DFT results

- MnBr2 (P63mc): rev-vdW-DF2 lattice parameter a 3.834 Å, length of lattice vector c 12.47 Å, ρ 4.492 g/cm^3, nearest-neighbor distance averaged over all atoms 2.683 Å, mean interlayer spacing ⟨d⟩ 6.236 Å [experiment: MnBr2 (hexagonal, P-3m1): density 4.39 g/cm³]
- Ca1 Mg5 Sc4 (P4/mmm), substitutional lanthanum impurity at the scandium site (next to 8 Mg and 6 Sc), on 1 of 16 sublattice sites: r2SCAN lattice parameter a 3.666 Å, length of lattice vector c 18.71 Å, avg. dopant–NN distance (14 neighbors) 3.438 Å, relative variation of the volume per atom 1.637 %
- Ba6 F2 N1 O3 (C2/m): r2SCAN lattice parameter a 6.823 Å, length of lattice vector b 11.85 Å, length of lattice vector c 6.854 Å, ρ 5.882 g/cm^3, nearest-neighbor distance averaged over all atoms 2.724 Å, conventional unit cell angle β 109.8 °
- zircon gadolinium vanadate: PBEsol lattice parameter a 7.187 Å, length of lattice vector c 6.293 Å [experiment: a = 7.21, c = 6.346 Å (298 K, powder XRD)]
- Cd2 Mg1 Te3 (P3m1), substitutional bismuth impurity at the tellurium site (site 3 of 6), on 1 of 18 sublattice sites: r2SCAN lattice parameter a 4.611 Å, length of lattice vector c 22.72 Å, avg. dopant–NN distance (4 neighbors) 2.853 Å, relative variation of the volume per atom 0.329 %
- Ge1 Si11 (C222): r2SCAN lattice parameter a 5.460 Å, length of lattice vector b 16.38 Å, length of lattice vector c 5.461 Å
- potassium triniobate (KNb$_3$O$_8$) (Cmcm): HSE06 lattice parameter a 3.785 Å, length of lattice vector b 21.46 Å, length of lattice vector c 8.973 Å [experiment: a = 3.799, b = 21.16, c = 8.903 Å (diffraction, on the paper's own axes)]
- F7 Fe4 O1 (Imm2), substitutional ruthenium impurity at the iron site (site 1 of 3), on 1 of 12 sublattice sites: PBEsol lattice parameter a 5.732 Å, length of lattice vector b 7.038 Å, length of lattice vector c 6.827 Å, avg. dopant–NN distance (6 neighbors) 2.028 Å, relative variation of the volume per atom 0.483 %
- Sb1 Si1 V1 (P4/nmm), substitutional molybdenum impurity at the vanadium site, on 1 of 8 sublattice sites: r2SCAN lattice parameter a 3.553 Å, length of lattice vector c 7.809 Å, avg. dopant–NN distance (9 neighbors) 2.724 Å, relative variation of the volume per atom 0.635 %
- Bi2 In9 La3 Te16 Y6 (P1), pair arrangement: intermediate: r2SCAN lattice parameter a 10.51 Å, length of lattice vector b 10.50 Å, length of lattice vector c 13.09 Å, closest separation of the Bi atom pair 4.864 Å
- Co2 Ge1 Ru1 Si2 (P4mm): PBEsol lattice parameter a 2.865 Å, length of lattice vector c 8.452 Å, ρ 8.323 g/cm^3, nearest-neighbor distance averaged over all atoms 2.434 Å, minimum nearest-neighbour distance 2.399 Å
- Ge9 Si1 (Cm), substitutional gallium impurity at the germanium site (site 4 of 9), on 1 of 45 sublattice sites: r2SCAN lattice parameter a 13.25 Å, length of lattice vector b 3.993 Å, length of lattice vector c 9.776 Å, avg. dopant–NN distance (4 neighbors) 2.433 Å, relative variation of the volume per atom -0.003 %
- Au3 Ga1 La2 Zn4 (P$\bar{4}$m2): r2SCAN lattice parameter a 4.340 Å, length of lattice vector c 10.85 Å
- As4 In7 Sb3 (R3), substitutional tin impurity at the arsenic site (site 2 of 2), on 1 of 8 sublattice sites: r2SCAN lattice parameter a 11.82 Å, length of lattice vector c 11.01 Å, avg. dopant–NN distance (4 neighbors) 2.773 Å, relative variation of the volume per atom 1.508 %
- N2 Ti1 Zr1 (I4$_1$/amd): r2SCAN lattice parameter a 4.443 Å, length of lattice vector c 8.815 Å
- Ca1 Pd9 Zr2 (P4/mmm), substitutional tantalum impurity at the zirconium site, on 1 of 4 sublattice sites: r2SCAN lattice parameter a 4.009 Å, length of lattice vector c 12.08 Å, avg. dopant–NN distance (12 neighbors) 2.782 Å, relative variation of the volume per atom -0.951 %